Computed values

Task: estimate the WC result for a (11-20)-oriented ordered AlAs0.5Sb0.5 surface (#160) (6.3 Å thick layer).
Answer: ionization energy 5.0 eV

Task: estimate the DFT-r2SCAN result for a (111)-oriented vacancy-ordered double perovskite rubidium hexachlorotellurate surface (6.1 Å thick layer).
Answer: ionization energy 6.3 eV

Q: What does PBE0@PBE give for a (101)-oriented ordered Hf0.2Zr0.8O2 surface (#87) (8.5 Å thick layer)?
A: The ionization energy is 7.9 eV.

Q: What does SCAN give for a (11-20)-oriented NaSbSeTe surface (#160) (8.4 Å thick layer)?
A: The ionization energy is 4.6 eV.

Task: estimate the PBE+D3 result for the (100) surface of MgZnO2 (Pmn21) (8.3 Å film).
Answer: ionization energy 5.8 eV

Q: What does DFT-PBEsol give for a 2D form of GeSSb2Te3 (remark: doubtful)?
A: The ionization energy is 4.4 eV.

Q: What does DFT-PBE give for a (010)-oriented niobium pentoxide surface (#59) (13.0 Å thick layer)?
A: The ionization energy is 5.8 eV.
Experiment gives Nb2O5 (phase not stated) an ionisation energy of 7.79 eV.

Task: estimate the PW91 result for the (110) surface plane of galena (lead sulfide) (8.5 Å thick layer).
Answer: ionization energy 4.7 eV
Measurements on PbS (Fm-3m) find an ionisation energy of 5 eV (photoemission threshold).

Task: estimate the HSE06@PBE result for a 2D form of ordered BiBr0.5I1.5Cl (remark: doubtful).
Answer: ionization energy 7.3 eV

Q: What does DFT (LDA) give for a 2D form of HfSSe?
A: The ionization energy is 5.9 eV.

Task: estimate the HSE06@PBE result for a sheet of GeAsSe.
Answer: ionization energy 6.2 eV

Task: estimate the HSE06@PBE result for a (001)-oriented tetragonal γ-lithium aluminate surface (9.4 Å thick layer).
Answer: ionization energy 7.7 eV

Task: estimate the AM05 result for the (101) surface of rutile TiO2 (P42/mnm) (9.9 Å film).
Answer: ionization energy 6.5 eV
When TiO2 (P42/mnm) is measured, the ionisation energy is 8 eV ((110) face).

Q: What does DFT-r2SCAN give for a (110) film of InSb (about 12 Å thick, with Bi for the outermost Sb)?
A: The ionization energy is 4.3 eV.

Q: What does PBE+D3(BJ) give for a sheet of ZrAsBr (P3m1) (2 layers) (remark: doubtful)?
A: The ionization energy is 4.6 eV.

Task: estimate the rev-vdW-DF2 result for a (11-20)-oriented Al4As2BiSb surface (#160) (10.7 Å thick layer).
Answer: ionization energy 4.9 eV

Task: estimate the DFT-r2SCAN result for a (001)-oriented film of silica (about 9 Å thick, with sulfur in place of the outermost oxygen).
Answer: ionization energy 7.4 eV

Task: estimate the RPBE result for a (010)-oriented lead sulfite surface (#11) (5.3 Å thick layer).
Answer: ionization energy 5.9 eV

Q: What does DFT-PBE give for a (010)-oriented lithium hafnate surface (#15) (13.4 Å thick layer)?
A: The ionization energy is 5.5 eV.

Q: What does DFT-PBEsol give for the (11-20) surface of SrZn2Sb2 (P-3m1) (6.7 Å film)?
A: The ionization energy is 3.8 eV.

Q: What does revPBE+D3(BJ) give for a (11-20)-oriented ordered Mg0.5Zn0.5S0.5Se0.5 surface (#156) (10.1 Å thick layer)?
A: The ionization energy is 6.0 eV.

Task: estimate the DFT-PBEsol result for a (111)-oriented vacancy-ordered double perovskite rubidium hexachlorotitanate surface (11.8 Å thick layer).
Answer: ionization energy 6.6 eV

Task: estimate the WC result for a 2D form of bismuth chloride.
Answer: ionization energy 7.8 eV

Q: What does PBEsol+D3(BJ) give for the (100) surface of GeSiO4 (C2/m) (13.1 Å film)?
A: The ionization energy is 6.2 eV.